DFT results

1. Mg2AlSi2 (Immm), +0.8% uniaxial strain along [010]: N12-SX theoretical energy gap 0.00 eV
2. TiZrO4 (I-4m2): GW (G0W0 from r2SCAN) theoretical energy gap 3.91 eV [lab value: TiZrO4 (alloy, Pbcn): band gap = 3.65 eV (diffuse reflectance at room temperature)]
3. 1T-NbTe2 (P-3m1), -1.6% uniaxial strain along [11-20]: HSE06+D3(BJ) theoretical energy gap 0.00 eV [lab value: unstrained NbTe2 (C2/m): band gap = 0 eV (a metal, no gap)]
4. CBr2Se4 (Pna2_1): v2-sregTM theoretical energy gap 1.73 eV
5. Tl3Ga5C6 (Pm): HSE06 theoretical energy gap 0.00 eV
6. VBr3, sheet, on the lattice of VCl3: HSE06 (remark: doubtful: the cells may be in different spin or electronic states, so their differences needn't come from the stated change) theoretical energy gap 2.20 eV
7. ZnSe (R-3m): B3LYP theoretical energy gap 2.92 eV [lab value: ZnSe (F-43m): band gap = 2.6 eV (0 K)]
8. C12H4N2Se2 (P-1), on the lattice of C12H4N2S2: PBEsol+D3(BJ) theoretical energy gap 0.31 eV
9. InZnGeAs3 (Cm), +1.5% biaxial strain in the (001) plane: HSE06 (remark: doubtful) theoretical energy gap 0.23 eV
10. Zn5MgS4Se2 (P3m1), at 3 GPa: HSE06 theoretical energy gap 2.89 eV
11. ScNaO2 (R-3m), on the lattice of NaYbO2: HSE06 (remark: doubtful: two programs disagree under PBEsol) theoretical energy gap 5.72 eV
12. Cd4Pb2Se3Te3 (Cm): B3PW91 theoretical energy gap 1.80 eV
13. AlRu5Nb4 (P4/mmm), on the lattice of Mo4Ru5Al: LDA theoretical energy gap 0.00 eV
14. ScK2H5 (P4/mmm), on the lattice of K2AlH5: AK13 theoretical energy gap 3.64 eV
15. TiS (P-6m2): r2SCAN+rVV10 theoretical energy gap 0.00 eV
16. CaSbNO2 (I4/mcm): sX-LDA theoretical energy gap 1.24 eV
17. PbZr2C MAX phase: HSE06 theoretical energy gap 0.00 eV
18. Sn2Cd2MgTe5 (R-3m): HSE06 theoretical energy gap 0.00 eV
19. GaRh2V (I4/mmm): PBEsol+DMFT theoretical energy gap 0.00 eV
20. Mo2TiS2Se4 (P3m1), at 0.5 GPa: SOGGA theoretical energy gap 0.00 eV
21. CdMgGe (F-43m), +2.25% uniaxial strain along [111], other dimensions held: HISS (remark: doubtful: so small a gap may close between the k-points) theoretical energy gap 0.10 eV
22. AuTa2 (C2/m): HSE06 theoretical energy gap 0.00 eV
23. ZnMg3Se2Te2 (R3m): HSE06 theoretical energy gap 2.25 eV
24. InAl5P2Sb4 (Cm): GW (G0W0 from PBEsol) theoretical energy gap 0.92 eV
25. CrPt3 (P63/mmc), spins up-up-down-down: AM05 theoretical energy gap 0.00 eV
26. Al5N3PAs (Imm2), +0.5% biaxial strain in the (010) plane: HSE06 theoretical energy gap 0.41 eV
27. CdMgSe2 (P3m1): r2SCAN theoretical energy gap 1.90 eV
28. CdAg2GeTe3S (P1), P1 order with 50% unlike pairs: GW (G0W0 from HSE06) theoretical energy gap 0.53 eV
29. Cd4Ag4Bi3Sb (I4mm), on the lattice of Mg4Ag4Bi3Sb: HISS theoretical energy gap 0.00 eV
30. Sc2STe2 (R-3m): rev-vdW-DF2 theoretical energy gap 0.00 eV
31. L12 Rh3Ti, +3.6% biaxial strain in the (110) plane: HSE12s theoretical energy gap 0.00 eV [lab value: unstrained Rh3Ti (Pm-3m): band gap = 0 eV (a metal, no gap)]
32. LaRuPbSi (P21/m), +2% uniaxial strain along [010], other dimensions held: mTASK theoretical energy gap 0.00 eV